DFT (PBEsol) run on Mg7InCu2Ga2 (I222), dopants on nearby sites (remark: doubtful) finished: pairwise interaction energy ΔE_int (positive = repulsive) = 0.158 eV
HSE12 run on rubidium hafnium chloride, (10-11)-oriented film, approx. thickness: 12 Å, orientation: {111} (parent cubic basis) finished: ionization potential (IP) = 8.12 eV
EV93 run on Cs2KI3 (P-3m1), (11-20) surface, 5.2 Å film finished: ionization potential (IP) = 5.14 eV
HISS run on V5Cu (Cmmm) finished: density of states N(E) averaged over approximately E_F ± 0.2 eV = 0.753 states/eV per atom
SevenNet-0 (machine-learned potential) run on Ge3Se5O (P1) finished: bulk modulus B_0 = 25 GPa
hybrid DFT (HSE06) run on zincblende gallium antimonide (F-43m), point defect Ca_Ga, 1 out of 16 finished: calculated width of the largest electronic gap close to E_F = 0.553 eV, calculated gap between the highest occupied and lowest unoccupied levels = 0.000 eV; vs experimental value: undoped GaSb (zincblende, F-43m): band gap 0.75 eV (300 K)
HSE12s run on Sc2Co3Al, (10-10)-oriented film, thickness: approx. 9 Å, indexing: ordered cell, substitution: Ir for outermost Co finished: net spin moment = 0.62 μB per atom
DFT (PBEsol) run on Ga3Al4P6As (R3m), point defect Pb_Ga (next to 4 P), 1 out of 9 (remark: doubtful) finished: net spin magnetisation per cell = 0.250 Bohr magnetons, maximum local spin moment = 0.030 Bohr magnetons
DFT (LDA) run on MgTl2SiTe4 (I-42m), (100) surface, 4.2 Å film (remark: doubtful: it includes the strain energy of another functional's geometry) finished: specific surface energy = 0.31 J/m2
WC run on MgCoO3 (0001) surface (R-3), 9.0 Å thick film finished: net spin moment = 0.20 μB per atom
AM05 run on Au5Cu6Zn (Immm) finished: density of states N(E) averaged over approximately E_F ± 0.4 eV = 0.288 states/eV per atom
MS-PBEl run on beta-manganese dioxide (P42/mnm), neutral point defect O_i, 24-site supercell, μ_Mn at the Mn-rich limit (remark: doubtful: it includes the strain energy of another functional's geometry) finished: E_f = 8.74 eV
DFT (PBEsol) run on LaPd5 (Cmmm) finished: volume per atom = 17.9 Å^3/atom; vs experimental value: LaPd5 (P6/mmm): volume 17.97 Å³/atom (diffraction)
TM run on HgZn2S3 (11-20) surface (P3m1), 9.7 Å thick film finished: electron affinity = 4.20 eV
SG4 run on CaLa3Pt2 (110) surface (Pmc21), 4.3 Å thick film finished: density of states N(E) averaged over approximately E_F ± 0.2 eV = 1.013 states/eV per atom
DFT (PBEsol) run on Sc3HfCu2 (110) surface (P4/mmm), 4.5 Å thick film finished: specific surface energy = 1.35 J/m2
DFT (PBEsol) run on Ba2Au2SnAs (11-20) surface (P-6m2), 9.2 Å thick film finished: specific surface energy = 0.72 J/m2
DFT (r2SCAN) run on Sr2Pd4GeAs3 (P-4m2), neutral point defect V_Pd (site 1 of 3), supercell size: 30 atoms, reference: pure elements finished: E_f = 1.07 eV
DFT (r2SCAN) run on Rh2O3(II)-type iron(III) oxide (100) surface (Pbcn), 13.8 Å thick film finished: WF = 5.01 eV; vs experimental value: Fe2O3 (R-3c): work function 5.4 eV
DFT (r2SCAN) run on Mg2Zn2S3Te (P3m1) finished: cell parameter a = 4.026 Å, lattice parameter c = 13.31 Å
hybrid DFT (HSE06) run on TiSi2C3 (Cm), neutral C interstitial, 48-atom cell finished: greatest distance moved by any host atom = 0.483 Å
N12 run on LuScInF7 (Immm) finished: average electron effective mass = 5.70 m_e
hybrid DFT (HSE06) run on Mo2Mn3Co (R-3m) finished: calculated energy gap = 0.00 eV
DFT (r2SCAN) run on PdCoIn4 (P4/mmm) finished: cell parameter a = 4.410 Å, lattice parameter c = 6.340 Å, mass per unit volume = 8.412 g/cc, mean nearest-neighbour (NN) spacing = 2.685 Å, avg. distance from Co to its 8 NNs = 2.669 Å